Simulation summary

| formula | space group | case | experiment | functional | remark | result |
|---|---|---|---|---|---|---|
| hexagonal La-Hg compound LaHg$_{2}$ | P6/mmm, hexagonal | - | volume = 25.83 Å³/atom (diffraction) | PET-OMat-S (machine-learned potential) | - | volume 27.1 Å³/atom |
| trigonal LaLuO$_{2}$S | P3m1, trigonal | biaxially strained by +1.5% in the (0001) plane | - | SevenNet-l3i5 (machine-learned potential) | - | lowest optical phonon at the zone centre (negative if imaginary) 42.49 cm⁻¹ |
| hexagonal CsNaBeF$_{4}$ (cesium sodium beryllium fluoride) | P6$_{3}$, hexagonal | - | - | SevenNet-0 (machine-learned potential) | - | bulk modulus 23 GPa |
| C11b MoSi$_{2}$ | - | biaxially strained by +2% in the (110) plane | - | revPBE | - | density of states within about 0.2 eV of the Fermi level 0.095 states/eV per atom |
| orthorhombic Cd-Ag-Cu compound CdAgCu | Imma, orthorhombic | biaxially strained by -1% in the (010) plane | - | PBEsol | - | volume 16.3 Å³/atom |
| Ru3Ni | Pmmm | at 2.5 GPa | - | rev-vdW-DF2 | - | volume 13.0 Å³/atom |
| tetragonal CoFe | - | pressure: 7.5 GPa | - | r²SCAN | doubtful: it includes the strain energy of another functional's geometry | enthalpy relative to the CsCl type structure 0.630 meV/atom |
| orthorhombic Pd-Pt-Sn compound PdPtSn$_{8}$ | C222, orthorhombic | +1.5% uniaxial strain parallel to [100] | - | r²SCAN | - | lattice constant a 6.570 Å; lattice constant b 11.56 Å; lattice constant c 6.383 Å; density 8.571 g/cm³; mean distance to the nearest neighbour 2.808 Å; shortest distance from Pd to its first shell of neighbours 2.808 Å |
| orthorhombic InBN$_{2}$ | Pmm2, orthorhombic | - | - | r2SCAN+D3(BJ) | - | volume 13.5 Å³/atom |
| PbCl2-type SrF$_{2}$ | - | - | - | HSE06@PBE | - | calculated band gap 9.53 eV |
| trigonal MoWN$_{2}$ (molybdenum tungsten nitride) | P-3m1, trigonal | - | - | PBE | - | density of states within about 0.4 eV of the Fermi level 0.460 states/eV per atom; energy relative to the P-6m2 order with 12% unlike pairs 0.238 meV/atom |
| Ti4Rh5Ni | P4/mmm | - | - | PBE | - | net magnetic moment 0.03 μB/atom |
| trigonal Ga$_{3}$B$_{3}$N$_{4}$P$_{2}$ | P3m1, trigonal | pressure: 3 GPa | - | rev-vdW-DF2 | - | volume 11.3 Å³/atom |
| MoV3S8 | C2/m | - | - | TPSS | doubtful: it includes the strain energy of another functional's geometry | formation energy -0.68 eV/atom |
| CdF2 | - | sheet | - | PET-OMAD-S (machine-learned potential) | - | mean in-plane Young's modulus of the sheet 39.13 N/m |
| trigonal SnZr$_{3}$Ge$_{4}$ (tin zirconium germanide) | P3m1, trigonal | - | - | PET-MAD-S 1.6 (machine-learned potential) | without LO-TO splitting | highest zone-center phonon frequency 267 cm-1 |